MACE-MPA-0+D3(BJ) (machine-learned potential) gives trigonal Se₈Sn₃Ti [No. 164] a bulk modulus K of 24 GPa.
DFT (PBEsol) predicts that orthorhombic Ge₂O₈SiSn [No. 35] has a bulk modulus K of 232 GPa.
PBE+D3 gives monoclinic InSe [C2/m] (remark: doubtful: it relaxed to a cell whose proportions differ from the given one's by over 8%) a bulk modulus K of 29 GPa. Experiment gives it a bulk modulus of 44 GPa (equation-of-state fit).
DFT (PBE) predicts that hcp Cu [P63/mmc] has a bulk modulus K of 138 GPa. Measurements on Cu (Fm-3m) find a bulk modulus of 140 GPa (cold-drawn).
PET-OMat-S (machine-learned potential) predicts that monoclinic Nb₃P₄Ta [No. 12] has a bulk modulus K of 166 GPa.
MACE-MPA-0 (machine-learned potential) predicts that rock-salt AlAs [Fm-3m] has a bulk modulus K of 82 GPa. As measured, AlAs (zincblende, F-43m) has a bulk modulus of 77 GPa.
DFT (PBE) gives body-centered cubic tungsten a bulk modulus K of 306 GPa. In the lab, it shows a bulk modulus of 300 GPa (single crystal, from single-crystal elastic constants).
PET-OMAD-S (machine-learned potential) predicts that monoclinic Al₈BaSr [No. 12] has a bulk modulus K of 51 GPa.
PBE+rVV10L gives SnSi5 [P3m1] a bulk modulus K of 76 GPa.
DFT (r2SCAN) predicts that hexagonal MoN₂Ti [No. 194] has a bulk modulus K of 325 GPa.
SevenNet-0 (machine-learned potential) predicts that rhombohedral IrLi₂O₆Os [No. 148] has a bulk modulus K of 133 GPa.
MACE-MPA-0 (machine-learned potential) gives orthorhombic Si₆Ta₂Ti [No. 21] a bulk modulus K of 222 GPa.
PET-OMat-S (machine-learned potential) gives monoclinic Ni₃PdSi₄ [No. 6] a bulk modulus K of 158 GPa.
SevenNet-0 (machine-learned potential) gives orthorhombic NbSi₄Ta [No. 51] a bulk modulus K of 164 GPa.
DFT (PBE) predicts that cubic N₄NbZr₃ [No. 221] has a bulk modulus K of 262 GPa.
PET-OMAD-S+D3(BJ) (machine-learned potential) predicts that trigonal Ga₄SSeTe₂ [No. 156] has a bulk modulus K of 37 GPa.